DFT results

## Co$_{3}$BeTa$_{2}$ [R$\bar{3}$m, no. 166]
MACE-MPA-0 (machine-learned potential) results
C44: 57.36 GPa
Voigt-Reuss-Hill Poisson ratio ν$_{VRH}$: 0.331
longitudinal sound speed in the polycrystalline material: 5.037 km/s
shear sound speed (polycrystalline): 2.530 km/s
Debye temperature Θ$_{D}$ from the average sound velocity: 366.9 K

## indium sulfide [C2/m, no. 12], +3% biaxial strain in the (001) plane, other dimensions held
PBEsol results
strain energy per atom: 13.93 meV atom⁻¹
average in-plane stress (tensile positive): 3.007 GPa

## GaAgPd$_{2}$ [P4/mmm, no. 123]
HSE06 results
near-Fermi-level density of states (DOS, window half-width ≈ 0.4 eV): 0.227 states/eV per atom
maximum zone-centre vibrational frequency of the computational cell: 219.0 cm^-1

## CsRbTl2Hg2S4 [P2], +1% biaxial strain in the (001) plane
PBEsol results
remark: without LO-TO splitting
highest phonon wavenumber at q = 0 (without LO–TO splitting): 351 cm^-1

## Rb$_{3}$CsTe$_{2}$ [P$\bar{4}$m2, no. 115]
PBEsol results
formation energy per atom: -0.99 eV/atom

## lithium phosphate [P$\bar{3}$m1, no. 164]
LDA results
electron band mass: 0.67 m_0

## spinel nickel germanate
PBEsol results
remark: without LO-TO splitting
highest phonon wavenumber at q = 0 (without LO–TO splitting): 673 cm^-1

## Ga4As3Sb [P3m1]
B1WC results
computed bandgap energy: 0.22 eV
measured: GaAs0.75Sb0.25 (alloy, F-43m): band gap = 1.08 eV (film, 300 K, photoemission)

## Ge3Si [P3m1], +2% biaxial strain in the (0001) plane, other dimensions held
HSE06 results
computed min. direct gap: 0.291 eV

## CdZnLa$_{2}$ [Pmm2, no. 25]
r2SCAN+rVV10 results
formation energy per atom: -0.33 eV/atom

## MnCo4Cd2In [Pmmm], on the lattice of MnCo4Al2In
PBEsol results
remark: without LO-TO splitting
highest phonon wavenumber at q = 0 (without LO–TO splitting): 340 cm^-1

## PdTa [P4/mmm, no. 123]
HSE06 results
formation energy per atom: -0.35 eV/atom

## In$_{2}$BaTe$_{4}$ [P4/nbm, no. 125]
PBEsol results
computed min. direct gap: 0.721 eV

## Pd$_{3}$VSe$_{4}$ [P$\bar{4}$3m, no. 215]
PBEsol results
near-Fermi-level density of states (DOS, window half-width ≈ 0.2 eV): 1.079 states/eV per atom
C11: 52.23 GPa
C12: 26.13 GPa
C44: -8.61 GPa

## P$_{2}$Te [P2$_{1}$/m, no. 11], on the lattice of P2Se
r2SCAN+D3(BJ) results
⟨d$_{NN}$⟩: 2.315 Å
mean bond length between the Te site and its 2 nearest neighbours: 2.502 Å

## V$_{2}$YLaO$_{8}$ [I$\bar{4}$, no. 82], -2% biaxial strain in the (100) plane
r2SCAN results
unit-cell parameter c: 11.35 Å
ρ$_{calc}$: 5.115 g cm⁻³
⟨d$_{NN}$⟩: 1.832 Å
distance from oxygen to the closest atom in its first coordination shell: 1.713 Å
largest O–ligand distance in the first coordination shell: 1.723 Å
out-of-plane strain ε$_{⊥}$ for the (100) orientation: 2.145 %

## Cu$_{2}$RhPt [Cmmm, no. 65], on the lattice of PtAgCu2
HISS results
computed bandgap energy: 0.00 eV

## Ca3SrTa2O9 [P63/m]
MACE-MPA-0 (machine-learned potential) results
formation energy per atom: -3.20 eV/atom

## Y3LuNi4Sb4 [P-43m]
r2SCAN results
average κ$_{L}$ at 300 K: 5.854 W/m·K
isotopically pure lattice thermal conductivity κ$_{pure}$ at 300 K, averaged over x, y and z: 5.944 W/m·K

## ZnMgO$_{2}$ [Pmn2$_{1}$, no. 31], -0.8% biaxial strain in the (001) plane
LDA results
mean atomic volume: 11.9 Å3/atom

## barium titanium sulfide [Cmmm, no. 65], on the lattice of BaHfS3
HSE06 results
⟨d$_{NN}$⟩: 2.588 Å
mean bond length between the Ti site and its 6 nearest neighbours: 2.483 Å

## KLaS2 [R-3m], +3% uniaxial strain along [1-100], other dimensions held
PBEsol results
lowest q = 0 optical phonon frequency ν$_{opt}$ (minus sign if imaginary): 84.96 cm^-1
relative permittivity ε$_{r}$ (electronic contribution, averaged over directions): 4.798
polarization-averaged long-wavelength refractive index: 2.190

## BiInF6 [R-3]
DD-r2SCANH+SOC results
computed min. direct gap: 8.172 eV

## CsAs [Cmcm, no. 63]
TASK results
near-Fermi-level density of states (DOS, window half-width ≈ 0.2 eV): 0.455 states/eV per atom

## W2Mo2S7Se [P3m1], -0.75% biaxial strain in the (0001) plane
SCAN+rVV10 results
average in-plane stress (tensile positive): -2.239 GPa

## MoIrRuNb [Pmmm, no. 47], on the lattice of NbRuIrCo
SCAN results
near-Fermi-level density of states (DOS, window half-width ≈ 0.2 eV): 0.849 states/eV per atom
mean Fermi speed: 6.253 10⁵ m/s

## AuYSrSe$_{3}$ [Cmcm, no. 63]
r2SCAN+SOC results
electron band mass: 0.23 m_0

## MgSrO$_{2}$ [I4$_{1}$/amd, no. 141]
HSE06 results
computed bandgap energy: 4.89 eV

## Hg$_{2}$SeS [Cmmm, no. 65]
mBEEF results
formation energy per atom: -0.16 eV/atom

## VMo$_{3}$Ta$_{2}$C$_{3}$ [P3m1, no. 156]
r2SCAN+D3(BJ) results
near-Fermi-level density of states (DOS, window half-width ≈ 0.2 eV): 0.430 states/eV per atom

## cesium auride oxide [Pm$\bar{3}$m, no. 221]
r2SCAN results
mean atomic volume: 39.3 Å3/atom
measured: Cs3AuO (P63/mmc): volume = 37.49 Å³/atom (diffraction)

## Li2Ca2AsP [P-4m2]
r2SCAN results
relative permittivity ε$_{r}$ (electronic contribution, averaged over directions): 5.752
polarization-averaged long-wavelength refractive index: 2.398
birefringence (n$_{e}$ − n$_{o}$): 0.002